Simulation summary

[PBE] orthorhombic NiRu3Os2Ir2 (#65): D_calc = 16.97 g/cm^3, formation energy with respect to competing phases = 109 meV per atom, atomization energy per atom = 6.99 eV atom⁻¹, Fermi-level density of states = 1.10 per eV per atom
[PBEsol] RbTl4S3 (I422): ΔHf = -0.4 eV atom⁻¹
[r2SCAN+U] tetragonal Sr3Fe2O4Cl2 (#139): largest local moment = 3.40 μ_B, saturation magnetization = 0.00 T, E(lowest non-FM order) − E(FM) = -130 meV per magnetic atom; vs experiment: ordered moment 2.82 μB (for Fe)
[PBE] orthorhombic CrTiOCl7 (#42): D_calc = 1.44 g/cm^3, formation energy with respect to competing phases = 2 meV per atom, atomization energy per atom = 3.65 eV atom⁻¹
[HSE06] trigonal PdAs2O6 (#162): ΔHf = -1.0 eV atom⁻¹
[r2SCAN+rVV10] monoclinic CoVF8 (#4): volume = 13 Å3/atom
[DD-RSH-CAM with spin-orbit coupling] α-AgSbS2 (C2/c): calculated band gap = 2.1 eV; vs experiment: band gap 1.7 eV (miargyrite)
[r2SCAN] tetragonal ZrNi4Al8 (#139): ΔHf = -0.6 eV atom⁻¹
[r2SCAN] Zr3Be2C4 (R-3m): D_calc = 5.66 g/cm^3, formation energy with respect to competing phases = 50 meV per atom, atomization energy per atom = 6.84 eV atom⁻¹, Fermi-level density of states = 0.11 per eV per atom
[r2SCAN+rVV10] orthorhombic RaAg2SiSe4 (#23): magnetic moment = 0.0 μ_B/atom
[r2SCAN] BaSc2F8 (Fm-3m): magnetic moment = 0.0 μ_B/atom
[r2SCAN] hexagonal ZrNiGa (#189): magnetic moment = 0.0 μ_B/atom